Q: What does PBE+D3(BJ) give for K₂MgH₂F₂ (001) in No. 139 (19.9 Å film)?
A: The valence band maximum below the vacuum level is 4.08 eV.

Task: estimate the PBE result for the (001) surface of TiO2 in Pnma (9.0 Å film).
Answer: valence band maximum below the vacuum level 6.61 eV
Measurements on TiO2 (P42/mnm) find an ionisation energy of 7.36 eV (single crystal, (001) face, photoelectron spectroscopy).

Q: What does PBEsol give for the (110) surface of cristobalite-like GeSe2 in I-42d (12.2 Å film)?
A: The valence band maximum below the vacuum level is 6.07 eV.

Task: estimate the LDA result for InScO₃ (100) in No. 12 (23.0 Å film).
Answer: valence band maximum below the vacuum level 6.52 eV

Q: What does r2SCAN give for SnGe₃ (101̄0) in No. 164 (7.2 Å film, hydrogen-capped)?
A: The valence band maximum below the vacuum level is 4.54 eV.

Q: What does PBEsol+D3(BJ) give for the (001) surface of strontianite (SrCO3) in Pnma (12.6 Å film)?
A: The valence band maximum below the vacuum level is 4.08 eV.

Task: estimate the PBE+D4 result for the (100) surface of Al5P2As3 in Imm2 (4.0 Å film).
Answer: valence band maximum below the vacuum level 5.96 eV

Q: What does PBE+D3(BJ) give for CsKBr₂ (112̄0) in No. 166 (9.9 Å film)?
A: The valence band maximum below the vacuum level is 5.41 eV.

Q: What does WC give for zinc-blende SiGe (110) (7.9 Å film, hydrogen-capped)?
A: The valence band maximum below the vacuum level is 4.56 eV.

Task: estimate the PBEsol result for rhombohedral LaOF (112̄0) in No. 166 (6.0 Å film).
Answer: valence band maximum below the vacuum level 4.56 eV

Q: What does HSE06@PBE give for an isolated sheet of yellow TlI (3 layers)?
A: The valence band maximum below the vacuum level is 5.48 eV.
In the lab, TlI (Cmcm) shows an ionisation energy of 5.6 eV (photoelectric emission).

Task: estimate the r²SCAN+rVV10 result for an isolated sheet of 1T-SnSSe (5 layers) (remark: doubtful).
Answer: valence band maximum below the vacuum level 5.66 eV

Q: What does PBE give for a (010)-oriented surface of shcherbinaite (V₂O₅) (17.3 Å film)?
A: The valence band maximum below the vacuum level is 6.64 eV.

Q: What does WC give for the (11-20) surface of InBP2 in P3m1 (7.3 Å film)?
A: The valence band maximum below the vacuum level is 4.89 eV.

Task: estimate the PBEsol result for a sheet of SnO (remark: doubtful: the cells may differ in a second way, such as a distortion that only some of them made, so their differences needn't come from the stated change).
Answer: valence band maximum below the vacuum level 5.41 eV

Task: estimate the r2SCAN result for wurtzite AgBr (112̄0) (4.4 Å film).
Answer: valence band maximum below the vacuum level 6.05 eV
In the lab, AgBr (Fm-3m) shows an ionisation energy of 6 eV (photoemission threshold).

Task: estimate the optB88-vdW result for SnSiGe₂ (112̄0) in No. 156 (8.2 Å film, hydrogen-capped).
Answer: valence band maximum below the vacuum level 4.86 eV

Q: What does revTPSS give for hexagonal Na₃Sb (101̄1) in No. 194 (8.3 Å film)?
A: The valence band maximum below the vacuum level is 2.71 eV.
When Na3Sb (P63/mmc) is measured, the ionisation energy is 3.1 eV (film, photoelectric threshold energy, photoemission threshold).

Q: What does PBEsol give for GeSc₂Te₄ (100) in No. 119 (5.9 Å film)?
A: The valence band maximum below the vacuum level is 5.07 eV.

Task: estimate the HSE06 result for LiBGeO₄ (100) in No. 82 (6.8 Å film).
Answer: valence band maximum below the vacuum level 6.97 eV

Q: What does HSEsol give for the (11-20) surface of InGaAlAs3 in P3m1 (6.2 Å film)?
A: The valence band maximum below the vacuum level is 5.57 eV.

Q: What does PBEsol give for LaCuOS (100) in No. 129 (3.9 Å film)?
A: The valence band maximum below the vacuum level is 4.27 eV.

Q: What does PBEsol give for AgGaSeTe (112̄0) in No. 156 (3.8 Å film) (remark: doubtful: the cells may differ in a second way, such as a distortion that only some of them made, so their differences needn't come from the stated change)?
A: The valence band maximum below the vacuum level is 5.70 eV.

Task: estimate the PBEsol result for Na₂Mg₂SbAs (110) in No. 51 (9.0 Å film).
Answer: valence band maximum below the vacuum level 4.06 eV

Task: estimate the PBEsol result for MgZn₂O₃ (010) in No. 44 (9.7 Å film).
Answer: valence band maximum below the vacuum level 6.20 eV

Q: What does LDA give for Ga₂AlAsSb₂ (112̄0) in No. 156 (8.5 Å film)?
A: The valence band maximum below the vacuum level is 5.00 eV.

Q: What does LDA give for the (11-20) surface of MgZnO2 in R-3m (4.6 Å film)?
A: The valence band maximum below the vacuum level is 4.66 eV.

Task: estimate the r2SCAN result for the (100) surface of tetragonal InTe in I4/mcm (12.9 Å film).
Answer: valence band maximum below the vacuum level 5.16 eV

Q: What does PBEsol+D3 give for the (010) surface of orthorhombic BaCl2 in Pnma (9.4 Å film)?
A: The valence band maximum below the vacuum level is 6.82 eV.

Task: estimate the HSE06 result for an isolated sheet of Sb₂Se₂Te in No. 160 (3 layers) (remark: doubtful).
Answer: valence band maximum below the vacuum level 5.59 eV

Task: estimate the HSE06 result for Cs₂FI (100) in No. 127 (8.7 Å film).
Answer: valence band maximum below the vacuum level 4.04 eV

Q: What does PBE0@PBE give for a neutral selenium-on-tellurium antisite (Se_Te) in a sheet of InGaSeTe (36-atom cell) (remark: doubtful)?
A: The valence band maximum below the vacuum level is 5.74 eV.